Compound; Space group; Functional; Volume [Å³/atom]; observed
InGaSb2; P4/mmm, #123; r²SCAN; 26.1; -
Sn2GeSi; Ama2, #40; PBEsol; 27.8; -
MgSc6Sn; P-6m2, #187; HISS; 23.8; -
Y3CuO; Cmcm, #63; r²SCAN; 20.4; -
W2Mo3S6Se4; Cm, #8; rVV10; 19.7; -
LiScSi2O6 clinopyroxene; C2/c, #15; r2SCAN+D3(BJ); 10.9; volume = 11.02 Å³/atom (diffraction)
ScNiC2; P4/nmm, #129; MACE-MPA-0 (machine-learned potential); 10.4; -
Ca2Sc2AlSe6; C2/m, #12; SG4; 23.3; -